Task: estimate the DFT-PBEsol result for an atomically thin sheet of ordered AlSe0.5S0.5.
Answer: calculated direct gap E_g,dir 2.628 eV

Q: What does DFT-PBEsol give for PbTe (#194)?
A: The volume is 41.3 Å3/atom.
When PbTe (Fm-3m) is measured, the volume is 33.36 Å³/atom (120 K, diffraction).